formula & space group & system & experiment & theory & remark & result \\
\hline
TiTa$_{2}$Ru$_{4}$Al & P4/mmm, No. 123 & (110) facet, film 8.7 angstroms in thickness & - & hybrid DFT (HSE06) & - & WF 4.6 eV \\
Nb$_{3}$CoRh$_{2}$ & C2/m, No. 12 & - & - & GAM & - & DOS within ~0.4 eV of E$_{F}$ 1.060 states/eV per atom \\
Mg3Ga13 & Amm2 & neutral Mg vacancy (next to 10 Ga and 2 Mg), 32-atom cell, Mg-rich & - & hybrid DFT (HSE06) & doubtful: it includes the strain energy of another functional's geometry & defect formation energy 0.4 eV \\
LiAuS$_{2}$ & C2/m, No. 12 & (110) facet, film 12.6 angstroms in thickness & - & BEEF-vdW & - & specific surface energy 0.5 J m-2 \\
Ti$_{2}$Mo$_{2}$N$_{3}$ & I4/mmm, No. 139 & neutral missing N atom (V$_\text{N}$) (next to 2 Mo and 4 Ti), 35-atom supercell, referenced to the pure elements & - & DFT-PBEsol & - & defect formation energy 2.8 eV \\
Au$_{3}$CuIn & Pmmn, No. 59 & (100) facet, film 8.3 angstroms in thickness & - & hybrid DFT (HSE06) & doubtful: it includes the strain energy of another functional's geometry & specific surface energy 0.8 J m-2 \\
CoTeS & - & sheet & - & hybrid DFT (HSE06) & - & theoretical highest occupied to lowest unoccupied eigenvalue gap 0.000 eV \\
C$_{3}$Se$_{2}$Cl$_{4}$ & P2$_{1}$/m, No. 11 & neutral missing C atom (V$_\text{C}$) (next to 2 C), periodic cell with 36 atoms & - & DFT (LDA) & - & total magnetic moment per cell 0.000 Bohr magnetons; largest atomic spin magnetic moment 0.000 Bohr magnetons \\
Mg$_{6}$Y$_{2}$Zr & P6/mmm, No. 191 & - & - & WC & - & formation energy per atom 0.0 eV per atom \\
Ba$_{2}$La$_{4}$Sb$_{3}$O$_{2}$ & I4/mmm, No. 139 & - & - & DFT-PBEsol & - & lowest optical phonon frequency at Γ (imaginary shown as negative) 40.83 cm^-1 \\
LaSe$_{2}$ & C2/m, No. 12 & - & LaSe2 (P21/c): band gap = 1.06 eV (film, optical transmission) & TPSSh & - & theoretical maximum bandgap in the neighbourhood of the Fermi energy 1.473 eV; theoretical highest occupied to lowest unoccupied eigenvalue gap 1.473 eV \\
La$_{6}$CSb$_{2}$ & Fm-3m, No. 225 & (111) facet, film 5.8 angstroms in thickness & - & r2SCAN+D3(BJ) & - & WF 2.7 eV \\
Sr$_{2}$MgIr$_{3}$Sb$_{4}$ & P-4m2, No. 115 & - & - & DFT (r2SCAN) & - & DOS within ~0.4 eV of E$_{F}$ 0.480 states/eV per atom \\
Ti$_{2}$Cr$_{2}$CN$_{3}$ & R-3m, No. 166 & (11-20) facet, film 5.9 angstroms in thickness & - & DFT (r2SCAN) & - & DOS within ~0.2 eV of E$_{F}$ 0.531 states/eV per atom; DOS spin polarization near E$_{F}$ 11.05 %; largest atomic spin magnetic moment 2.138 Bohr magnetons \\
Mg2Nb2O7 & C2/m & (010) surface, 13.1 Å film & - & vdW-DF-C09 & doubtful: it includes the strain energy of another functional's geometry & specific surface energy 0.9 J m-2 \\
Co$_{2}$Pt$_{4}$Ni$_{3}$ & C2/m, No. 12 & (001) facet, film 12.8 angstroms in thickness & - & DFT-PBEsol & - & specific surface energy 1.5 J m-2 \\
Sc$_{8}$N$_{5}$ & R-3m, No. 166 & neutral missing Sc atom (V$_\text{Sc}$) (site 1 of 4), 52-atom simulation cell, Sc-rich chemical potentials & - & DFT (r2SCAN) & - & defect formation energy 3.6 eV \\
Hf$_{3}$Zr$_{3}$TaN$_{8}$ & R-3m, No. 166 & neutral missing Zr atom (V$_\text{Zr}$), 30-atom supercell, referenced to the pure elements & - & vdW-DF-cx & doubtful: it includes the strain energy of another functional's geometry & defect formation energy 3.8 eV \\
RbTiSe2 & C2/c & - & - & hybrid DFT (HSE06) & - & atomic volume 34 Å^3/atom \\
Mn2Au9Ag & P4/mmm & neutral Mn vacancy, 24-atom cell & - & SOGGA & not the ground state & DOS within ~0.4 eV of E$_{F}$ 0.425 states/eV per atom; DOS spin polarization near E$_{F}$ -26.65 %; total magnetic moment per cell 13.92 Bohr magnetons; largest atomic spin magnetic moment 4.158 Bohr magnetons \\
LiCdPSe$_{4}$ & I-4, No. 82 & (100) facet, film 15.4 angstroms in thickness & - & DFT (r2SCAN) & - & ionization energy 6.1 eV \\
ScPd$_{2}$In$_{2}$ & P-3m1, No. 164 & (0001) facet, film 16.4 angstroms in thickness & - & DFT-PBEsol & - & WF 4.1 eV \\
Au$_{4}$InSn$_{2}$ & Pbam, No. 55 & (010) facet, film 15.6 angstroms in thickness & - & hybrid DFT (HSE06) & - & theoretical band-gap energy 0.0 eV \\
AgNCO & R-3, No. 148 & - & - & DFT (LDA) & doubtful: it includes the strain energy of another functional's geometry & formation energy per atom 0.3 eV per atom \\